Simulation summary

| formula | symmetry | case | theory | volume per atom [Å^3/atom] | observed |
|---|---|---|---|---|---|
| hexagonal TiCoSi (titanium cobalt silicide) | P-62m | +1% (0001) biaxial strain | PBE | 13.1 | - |
| rhombohedral ReSTe | R3m | -1% (0001) biaxial strain | r2SCAN+D3(BJ) | 20.4 | unstrained ReSTe (F-43m): volume 21.19 Å³/atom (diffraction) |